α-lithia | DFT-PBE (remark: without LO-TO splitting) | highest-frequency Γ mode without LO–TO splitting: 528 cm^-1 [expt.: highest zone-centre phonon = 520 cm⁻¹ (antifluorite, powder, Raman spectroscopy)]
CaZrPd4P4 (C2/m) | SevenNet-0 (machine-learned potential) (remark: doubtful: it relaxed to a cell whose proportions differ from the given one's by over 8%; without LO-TO splitting) | highest-frequency Γ mode without LO–TO splitting: 392 cm^-1
zincblende gallium(III) arsenide | DFT-PBEsol (remark: without LO-TO splitting) | highest-frequency Γ mode without LO–TO splitting: 263 cm^-1 [expt.: highest zone-centre phonon = 268.2 cm⁻¹ (far-infrared ellipsometry)]
Li2PbAl intermetallic (P4/mmm) | PET-OMAD-S (machine-learned potential) (remark: without LO-TO splitting) | highest-frequency Γ mode without LO–TO splitting: 343 cm^-1
Na2Li2TeSe (R3m) | DFT-PBE (remark: without LO-TO splitting) | highest-frequency Γ mode without LO–TO splitting: 268 cm^-1
SnSi4C3Ge2 (P3m1) | MACE-MPA-0 (machine-learned potential) (remark: without LO-TO splitting) | highest-frequency Γ mode without LO–TO splitting: 798 cm^-1
thorium monosilicide (ThSi) (P6_3/mmc), -3% uniaxial strain parallel to [0001] | PET-OMat-S (machine-learned potential) (remark: without LO-TO splitting) | highest-frequency Γ mode without LO–TO splitting: 275 cm^-1
HfTiS4 (P-4m2) | MACE-MPA-0 (machine-learned potential) (remark: without LO-TO splitting) | highest-frequency Γ mode without LO–TO splitting: 329 cm^-1
K5AgSe3 (P-62m) | r2SCAN+rVV10 (remark: without LO-TO splitting) | highest-frequency Γ mode without LO–TO splitting: 175 cm^-1
B1 lithium chloride, ε_biax = +2% in the (001) plane | PBE+D4 (remark: without LO-TO splitting) | highest-frequency Γ mode without LO–TO splitting: 234 cm^-1 [expt.: LiCl (Fm-3m): highest zone-centre phonon = 201 cm⁻¹ (film, far-infrared transmission)]
NiIn2 intermetallic (P-3m1) | DFT-r2SCAN (remark: without LO-TO splitting) | highest-frequency Γ mode without LO–TO splitting: 205 cm^-1
ω-titanium, ε_biax = +1% in the (10-10) plane | DFT-PBE (remark: without LO-TO splitting) | highest-frequency Γ mode without LO–TO splitting: 214 cm^-1